Simulation summary

r²SCAN run on AuTaO3 in C2/m, No. 12 finished: total magnetic moment per atom = 0.00 μB/atom
HSE run on Si13As9 in C2/m, No. 12 finished: theoretical band-gap energy = 1.56 eV
r²SCAN run on L-SbOF in Pnma finished: volume per atom = 16.9 A^3/atom; vs measured: volume 16.62 Å³/atom (diffraction)
r²SCAN run on (101) Pb2TeF2 surface in I4/mmm, No. 139 finished: specific surface energy = 0.25 J m⁻²
r²SCAN run on La2NbIr3Be12 in P6/mmm, No. 191 finished: volume per atom = 12.2 A^3/atom
r2SCAN+U run on AlTiBO5 in Pnnm, No. 58, nonmagnetic calculation finished: theoretical density = 3.37 g/cc
DFT-LDA run on chalcopyrite BeSiN2 finished: reflectivity at 58.4 nm (TDDFT) = 42.6 %, reflectivity at 30.4 nm (TDDFT) = 1.15 %, 1/α at 58.4 nm (TDDFT) = 6.4 nm, 1/α at 30.4 nm (TDDFT) = 27.9 nm
r2SCAN+rVV10 run on 1T-RhTe2 in P-3m1, No. 164 finished: volume per atom = 24.0 A^3/atom; vs measured: RhTe2 (Pa-3): volume 22.27 Å³/atom (diffraction)
r2SCAN+U run on Sr3LaAgMn2O9 in P3, No. 143 finished: phonon mean free path at 50% cumulative lattice thermal conductivity at room temperature (BTE, r2SCAN+U) = 26.6 nm, four-phonon scattering fraction for heat-carrying modes at room temperature from the Boltzmann transport equation with r2SCAN+U = 7.4 %
r²SCAN run on InHfN2 in R-3m, No. 166 finished: shear modulus = 56 GPa, tensile modulus = 148 GPa
r²SCAN run on Pd6HfO8 in Fm-3m, No. 225 finished: formation enthalpy = -1.18 eV/atom
HSE run on PbLaInTe3 in Imm2, No. 44 finished: theoretical minimum direct band gap = 0.94 eV